C32H30O8S2 [P-1], at p = 0.5 GPa; v2-sregTM; hole effective mass (harmonic mean over directions): 5.522 m0
SbCl5 [P21/c]; LDA; cell volume per atom: 24.8 Å³ per atom; vs expt.: volume 27.27 Å³/atom (diffraction)
intermetallic Cr3Ir [Pm-3m]; r²SCAN; cell volume per atom: 12.2 Å³ per atom; vs expt.: Cr3Ir (Pm-3n): volume 12.71 Å³/atom (diffraction)
LaSF [P4/nmm]; mBJ; conduction-band effective mass: 0.81 m0
stishovite (SiO2) [P42/mnm]; r²SCAN-L; ΔE (vs. Pa-3 phase): -376.4 meV atom⁻¹
niobium sulfide (NbS2) [P63/mmc], initialized in the P63/mmc phase; LDA; cell volume per atom: 17.7 Å³ per atom
B1 ScN, +1.5% equibiaxial strain in (110); PET-OMAD-S (machine-learned potential); cell volume per atom: 11.4 Å³ per atom; vs expt.: unstrained ScN (Fm-3m): volume 11.46 Å³/atom (diffraction)
intermetallic Ir2PtCu [P4/mmm]; r²SCAN; theoretical density: 19.26 g cm⁻³; average nearest-neighbor distance: 2.654 Å; lattice parameter a: 2.739 Å; c-axis length: 7.391 Å; average distance from the Cu site to its 12 nearest neighbors: 2.667 Å
Ag2ZnSiSe2Te2 [C2], uniaxial [100] strain of +2%; PET-MAD-S 1.6 (machine-learned potential); elastic strain energy: 1.468 meV atom⁻¹; uniaxial stress (tension positive): 0.892 GPa
InC4Se2F2 [P-1]; rev-vdW-DF2; cell volume per atom: 16.4 Å³ per atom
sodium titanium sulfide (NaTiS2) [P-3m1], at p = 5 GPa; LDA; D(E) averaged from about 0.2 eV below to about 0.2 eV above EF: 0.562 states/eV per atom; mean Fermi velocity ⟨vF⟩: 3.354 10⁵ m/s
C8H4N2Se2 [P21/c], at p = 1 GPa; r²SCAN+D3(BJ); lowest zone-centre optic mode frequency (negative when imaginary): 37.42 1/cm